| crystal | symmetry | theory | remark | result | measured |
|---|---|---|---|---|---|
| PtRb$_{2}$As$_{2}$ | Cmcm | HSE | - | maximum local magnetic moment 0.21 μ_B; μ_0M_s 0.09 T | - |
| zinc-blende CoO | F-43m | r²SCAN+rVV10 | - | maximum local magnetic moment 2.27 μ_B; μ_0M_s 0.00 T; magnetic energy difference ΔE = E$_{other}$ − E$_{FM}$ (lowest-energy other order) -148 meV per magnetic atom | CoO (Fm-3m): ordered moment 3.8 μB (for Co, bulk) |
| Ni$_{2}$Cs$_{3}$F$_{7}$ | Cmmm | r²SCAN+U | - | maximum local magnetic moment 1.74 μ_B; μ_0M_s 0.00 T; magnetic energy difference ΔE = E$_{other}$ − E$_{FM}$ (lowest-energy other order) -33.9 meV per magnetic atom | - |
| Pd3US4 | Pm-3n | r²SCAN | - | maximum local magnetic moment 2.38 μ_B; μ_0M_s 0.19 T; magnitude of the spin polarisation P at the Fermi energy 14 %; magnetic energy difference ΔE = E$_{other}$ − E$_{FM}$ (lowest-energy other order) 20 meV per magnetic atom | - |
| Eu$_{2}$SeF$_{2}$ | I4/mmm | r²SCAN | the magnetic order is undecided | maximum local magnetic moment 6.74 μ_B; μ_0M_s 1.63 T; magnetic energy difference ΔE = E$_{other}$ − E$_{FM}$ (lowest-energy other order) 0.0 meV per magnetic atom | - |
| Al$_{2}$Cu$_{3}$Ni$_{3}$Mn$_{4}$ | P$\bar{6}$m2 | r²SCAN | - | maximum local magnetic moment 4.03 μ_B; μ_0M_s 0.00 T; magnitude of the spin polarisation P at the Fermi energy 0.0 %; magnetic energy difference ΔE = E$_{other}$ − E$_{FM}$ (lowest-energy other order) -87 meV per magnetic atom | - |
| Ti$_{2}$O$_{3}$F | Imm2 | r²SCAN | the magnetic order is undecided | maximum local magnetic moment 0.49 μ_B; μ_0M_s 0.16 T; magnitude of the spin polarisation P at the Fermi energy 100 %; magnetic energy difference ΔE = E$_{other}$ − E$_{FM}$ (lowest-energy other order) 0.3 meV per magnetic atom | - |
| Pt$_{2}$RhCo$_{2}$ | P4$_{1}$2$_{1}$2 | r²SCAN | - | maximum local magnetic moment 2.21 μ_B; μ_0M_s 1.06 T; magnitude of the spin polarisation P at the Fermi energy 58 %; magnetic energy difference ΔE = E$_{other}$ − E$_{FM}$ (lowest-energy other order) 151 meV per magnetic atom | - |
| PdCsF$_{3}$ | P6$_{3}$/mmc | GGA-PBE | - | maximum local magnetic moment 1.32 μ_B; μ_0M_s 0.00 T; magnetic energy difference ΔE = E$_{other}$ − E$_{FM}$ (lowest-energy other order) -1 meV per magnetic atom | - |
| Cr$_{2}$CuSe$_{3}$Cl | P4$_{1}$ | r²SCANh | - | maximum local magnetic moment 3.01 μ_B; μ_0M_s 0.49 T | Cr2CuSe3Cl (spinel, Fd-3m): saturation moment per atom 0.629 μB |
| NiIrBe | I4mm | r²SCAN | the magnetic order is undecided | maximum local magnetic moment 0.55 μ_B; μ_0M_s 0.29 T; magnitude of the spin polarisation P at the Fermi energy 31 %; magnetic energy difference ΔE = E$_{other}$ − E$_{FM}$ (lowest-energy other order) 4 meV per magnetic atom | - |
| Fe$_{2}$Mn$_{4}$Cs$_{3}$Sb$_{6}$ | C2/m | r²SCAN | - | maximum local magnetic moment 4.12 μ_B; μ_0M_s 0.00 T; magnitude of the spin polarisation P at the Fermi energy 0.0 %; magnetic energy difference ΔE = E$_{other}$ − E$_{FM}$ (lowest-energy other order) -203 meV per magnetic atom | - |
| MnV2O4 | I41/amd | r²SCAN | - | maximum local magnetic moment 3.91 μ_B; μ_0M_s 0.15 T; magnetic energy difference ΔE = E$_{other}$ − E$_{FM}$ (lowest-energy other order) -48 meV per magnetic atom | MnV2O4 (Fd-3m): ordered moment 4.2 μB (for Mn, roughly, at 5 K, by neutron diffraction, on a powder); MnV2O4 (spinel, Fd-3m): saturation moment per atom 0.3 μB (4.2 K) |
| Cs3V2Br9 | P63/mmc | r²SCAN+U+rVV10 | the magnetic order is undecided | maximum local magnetic moment 1.82 μ_B; μ_0M_s 0.10 T; magnetic energy difference ΔE = E$_{other}$ − E$_{FM}$ (lowest-energy other order) 0.0 meV per magnetic atom | - |
| CaFe2Se4 | C2/c | r²SCAN | - | maximum local magnetic moment 3.39 μ_B; μ_0M_s 0.00 T; magnetic energy difference ΔE = E$_{other}$ − E$_{FM}$ (lowest-energy other order) -348 meV per magnetic atom | - |
| Fe2O3 | Ima2 | r²SCAN+U | - | maximum local magnetic moment 4.00 μ_B; μ_0M_s 0.26 T; magnetic energy difference ΔE = E$_{other}$ − E$_{FM}$ (lowest-energy other order) -244 meV per magnetic atom | Fe2O3 (α, corundum, R-3c): ordered moment 5 μB (for Fe, approximate, neutron diffraction); Fe2O3 (γ, maghemite, spinel, Fd-3m): saturation magnetisation 0.503 T (298 K, approximate, bulk value) |
| Li2TiCl4 | Imma | r²SCAN+U+rVV10 | - | maximum local magnetic moment 1.55 μ_B; μ_0M_s 0.00 T; magnetic energy difference ΔE = E$_{other}$ − E$_{FM}$ (lowest-energy other order) -33 meV per magnetic atom | - |
| Fe$_{2}$Mn$_{5}$S$_{8}$ | Amm2 | r²SCAN+rVV10 | - | maximum local magnetic moment 4.13 μ_B; μ_0M_s 0.19 T; magnetic energy difference ΔE = E$_{other}$ − E$_{FM}$ (lowest-energy other order) -366 meV per magnetic atom | - |
| VRbF$_{3}$ | P6$_{3}$/mmc | GGA-PBE | - | maximum local magnetic moment 2.00 μ_B; μ_0M_s 0.00 T; magnetic energy difference ΔE = E$_{other}$ − E$_{FM}$ (lowest-energy other order) -229.7 meV per magnetic atom | - |
| Sc$_{2}$MnLuNaF$_{12}$ | P1 | r²SCAN | the magnetic order is undecided | maximum local magnetic moment 4.37 μ_B; μ_0M_s 0.30 T; magnetic energy difference ΔE = E$_{other}$ − E$_{FM}$ (lowest-energy other order) 0.0 meV per magnetic atom | - |
| Cs$_{3}$MnO$_{5}$Se | P$\bar{1}$ | PBE+U | - | maximum local magnetic moment 3.15 μ_B; μ_0M_s 0.00 T; magnetic energy difference ΔE = E$_{other}$ − E$_{FM}$ (lowest-energy other order) -23 meV per magnetic atom | - |
| FeLu$_{3}$Na$_{2}$K$_{2}$O$_{8}$ | C2/m | r²SCAN+U | - | maximum local magnetic moment 4.04 μ_B; μ_0M_s 0.00 T; magnetic energy difference ΔE = E$_{other}$ − E$_{FM}$ (lowest-energy other order) -4 meV per magnetic atom | - |
| Ni$_{5}$CeP$_{3}$ | Cmcm | r²SCAN | - | maximum local magnetic moment 0.83 μ_B; magnitude of the spin polarisation P at the Fermi energy 0.0 % | - |
| FeNa$_{5}$O$_{4}$ | Pmmn | r²SCAN | - | maximum local magnetic moment 3.65 μ_B; μ_0M_s 0.00 T; magnetic energy difference ΔE = E$_{other}$ − E$_{FM}$ (lowest-energy other order) -1 meV per magnetic atom | - |
| RbNa2NiO2 | I4/mmm | r²SCAN | - | maximum local magnetic moment 0.81 μ_B; μ_0M_s 0.12 T | - |
| IrSm | Pm$\bar{3}$m | r²SCAN | 4f moments left out; the magnetic order is undecided | maximum local magnetic moment 0.28 μ_B; μ_0M_s 0.00 T; magnitude of the spin polarisation P at the Fermi energy 0.0 %; magnetic energy difference ΔE = E$_{other}$ − E$_{FM}$ (lowest-energy other order) -3.3 meV per magnetic atom | - |
| ScCrO3 | R3c | r²SCAN+rVV10 | - | maximum local magnetic moment 2.33 μ_B; μ_0M_s 0.00 T; magnetic energy difference ΔE = E$_{other}$ − E$_{FM}$ (lowest-energy other order) -13 meV per magnetic atom | ScCrO3 (Pnma): ordered moment 2.7 μB (for Cr, at 1.5 K, by neutron diffraction, on a powder) |
| CuFeCl6 | R3 | r²SCAN+U+rVV10 | - | maximum local magnetic moment 4.04 μ_B; μ_0M_s 0.00 T; magnetic energy difference ΔE = E$_{other}$ − E$_{FM}$ (lowest-energy other order) -3 meV per magnetic atom | - |
| EuO$_{2}$H | Pmn2$_{1}$ | r²SCAN | - | maximum local magnetic moment 5.98 μ_B; μ_0M_s 1.50 T; magnetic energy difference ΔE = E$_{other}$ − E$_{FM}$ (lowest-energy other order) 3 meV per magnetic atom | - |
| TcSc$_{2}$O$_{5}$ | C2/m | r²SCAN | - | maximum local magnetic moment 1.15 μ_B; μ_0M_s 0.00 T; magnetic energy difference ΔE = E$_{other}$ − E$_{FM}$ (lowest-energy other order) -231 meV per magnetic atom | - |
| EuZrP2 | R-3m | r²SCAN | - | maximum local magnetic moment 6.61 μ_B; μ_0M_s 0.00 T; magnitude of the spin polarisation P at the Fermi energy 0.0 %; magnetic energy difference ΔE = E$_{other}$ − E$_{FM}$ (lowest-energy other order) -7 meV per magnetic atom | - |
| FeYO$_{2}$ | R$\bar{3}$m | r²SCAN+U | - | maximum local magnetic moment 2.79 μ_B; μ_0M_s 0.00 T; magnetic energy difference ΔE = E$_{other}$ − E$_{FM}$ (lowest-energy other order) -16 meV per magnetic atom | - |